{"compound": "ordered In₁.₅Ga₀.₅S₃", "space_group": "P1", "method": "DFT-HSE06", "volume per atom [Å^3/atom]": 26.1}
{"compound": "Nb5Ru6Pd", "space_group": "Immm", "method": "PET-OMat-S (machine-learned potential)", "volume per atom [Å^3/atom]": 15.9}
{"compound": "Y₄BS₃", "space_group": "Cmmm", "method": "DFT-r2SCAN", "volume per atom [Å^3/atom]": 21.0}
{"compound": "V₅S₄ (vanadium sulfide)", "space_group": "I4/m", "method": "DFT-PBEsol", "volume per atom [Å^3/atom]": 13.6, "measured": "volume 14.47 Å³/atom (diffraction)"}
{"compound": "ordered ZnAl₀.₅In₁.₅SiN₄", "space_group": "C2", "method": "SevenNet-0+D3(BJ) (machine-learned potential)", "volume per atom [Å^3/atom]": 12.3}
{"compound": "Tl₂HgSnTe₄ (thallium mercury tin telluride)", "space_group": "I-42m", "method": "DFT (LDA)", "volume per atom [Å^3/atom]": 29.6, "measured": "volume 31.54 Å³/atom (175 K, diffraction)"}
{"compound": "Rh-Ni-Zn compound RhNiZn₂", "space_group": "Fm-3m", "method": "DFT-PBEsol", "volume per atom [Å^3/atom]": 12.3}
{"compound": "Nb₂V₂B₃ (niobium vanadium boride)", "space_group": "C2/m", "method": "DFT-HSE06", "volume per atom [Å^3/atom]": 12.1}
{"compound": "Hf-Nb-In compound Hf₅Nb₃In₄", "space_group": "Cm", "method": "DFT-r2SCAN", "volume per atom [Å^3/atom]": 20.6}
{"compound": "V-W compound V₂W₇", "space_group": "P-3m1", "method": "PET-MAD-S 1.6 (machine-learned potential)", "volume per atom [Å^3/atom]": 15.4}
{"compound": "tungsten mononitride (WN)", "space_group": "Cmcm", "method": "DFT-PBEsol", "volume per atom [Å^3/atom]": 10.0, "measured": "WN (P-6m2): volume 10.23 Å³/atom (diffraction)"}
{"compound": "Y2TeS", "space_group": "R3m", "method": "DFT-PBEsol", "volume per atom [Å^3/atom]": 24.0}
{"compound": "NbRu2In", "space_group": "Fm-3m", "method": "DFT-r2SCAN", "volume per atom [Å^3/atom]": 16.0}
{"compound": "Mg3CdSn2O8", "space_group": "Pm", "method": "DFT-r2SCAN", "volume per atom [Å^3/atom]": 11.6}
{"compound": "Ti₂IrCo₂NiAl₂", "space_group": "P-4m2", "method": "DFT-PBEsol", "volume per atom [Å^3/atom]": 12.6}
{"compound": "Ca₃MgS₄ (calcium magnesium sulfide)", "space_group": "Cmmm", "method": "MACE-MPA-0 (machine-learned potential)", "volume per atom [Å^3/atom]": 22.0}
{"compound": "Zn₄O₃S", "space_group": "I-42m", "method": "DFT-r2SCAN", "volume per atom [Å^3/atom]": 13.5}
{"compound": "Sr₂InAuN₂ (strontium indium gold nitride)", "space_group": "P4mm", "method": "DFT-PBEsol", "volume per atom [Å^3/atom]": 18.8}
{"compound": "Y2AlIr3", "space_group": "R-3m", "method": "MACE-MPA-0 (machine-learned potential)", "volume per atom [Å^3/atom]": 18.3}
{"compound": "Au-Ag-Ga compound Au₃Ag₃Ga", "space_group": "P6₃/m", "method": "PET-OMat-S (machine-learned potential)", "volume per atom [Å^3/atom]": 17.7}
{"compound": "Ru-Rh-Al compound Ru₃RhAl₈", "space_group": "C2/m", "method": "MACE-MPA-0 (machine-learned potential)", "volume per atom [Å^3/atom]": 13.8}
{"compound": "CrTaF₆ (chromium tantalum fluoride)", "space_group": "P4/mmm", "method": "DFT-PBEsol", "volume per atom [Å^3/atom]": 15.9}
{"compound": "silicon phosphide (SiP)", "space_group": "R-3m", "method": "DFT (LDA)", "volume per atom [Å^3/atom]": 19.5, "measured": "SiP (Cmc21): volume 20.64 Å³/atom (293 K, diffraction)"}
{"compound": "NaLi3S4", "space_group": "C222", "method": "DFT-r2SCAN", "volume per atom [Å^3/atom]": 22.8}
{"compound": "FeRhCu2", "space_group": "I-4m2", "method": "DFT-PBEsol", "volume per atom [Å^3/atom]": 12.1}
{"compound": "Ag-Cu compound Ag₆Cu", "space_group": "Fmmm", "method": "EAM (force field)", "volume per atom [Å^3/atom]": 16.5}
{"compound": "La3Ir3Ga2", "space_group": "Cmcm", "method": "r²SCAN+D3(BJ)", "volume per atom [Å^3/atom]": 21.8}
{"compound": "ordered InP₀.₂₅As₀.₇₅", "space_group": "Pmn2₁", "method": "DFT-HSE06", "volume per atom [Å^3/atom]": 27.8}
{"compound": "Y₂Ge₅ (yttrium germanide)", "space_group": "Pmmn", "method": "DFT-PBEsol", "volume per atom [Å^3/atom]": 20.3}
{"compound": "BaCaRuAlO₆", "space_group": "F-43m", "method": "DFT-PBEsol", "remark": "not the ground state", "volume per atom [Å^3/atom]": 11.5}
{"compound": "ordered AlSb₀.₅P₀.₅", "space_group": "P-4m2", "method": "SOGGA11", "volume per atom [Å^3/atom]": 24.5}
{"compound": "Co-Pt-Ni compound CoPtNi₃", "space_group": "R3m", "method": "EAM (force field)", "volume per atom [Å^3/atom]": 11.7}